Calculated properties

Formula	Space group	Case	Method	Mean atomic volume [Å³ per atom]	measured
EuHgSnS4	Pnn2	-	PBE+U	26.8	-
ordered InP0.25Sb0.75	Pmm2	-	PBEsol	31.8	-
WMo2C3	P-6m2	uniaxial strain ∥ [1-100]: -2%	PBEsol	10.1	-
ZrPtGe	F-43m	-	r2SCAN	19.6	ZrPtGe (Pnma): volume = 16.91 Å³/atom (295 K, diffraction)
TaGe	F-43m	-	PBE	25.1	-
GaAlO3	R-3	-	MACE-MPA-0 (machine-learned potential)	9.3	-
Y2In3N5	Immm	-	PBEsol	13.3	-
Rb2TaCl6	Fm-3m	-	PBEsol	27.3	-
chalcopyrite MgSnAs2	I-42d	-	PBEsol	27.6	-
ordered Si0.5Sn0.5	P63mc	at p = 2 GPa	GFN1-xTB (tight binding)	26.7	-
GdCo3B2	P6/mmm	+3% uniaxial strain along [0001]	SevenNet-l3i5 (machine-learned potential)	11.1	unstrained GdCo3B2 (P6/mmm): volume = 11.15 Å³/atom (diffraction)
RuNi3Ge4	Pm	-	PBEsol	13.5	-
ordered Cd0.8Zn0.2Se0.2S0.8	Cm	-	Stillinger-Weber (force field)	24.3	-
InGa5SbAs5	P3m1	under biaxial strain of +1% in the (0001) plane	r2SCAN	25.1	-
InTi2N MAX phase	-	-	MACE-MPA-0 (machine-learned potential)	14.6	-
TiNbCN	Cm	under biaxial strain of -1.5% in the (001) plane	PET-MAD-S 1.6 (machine-learned potential)	10.3	-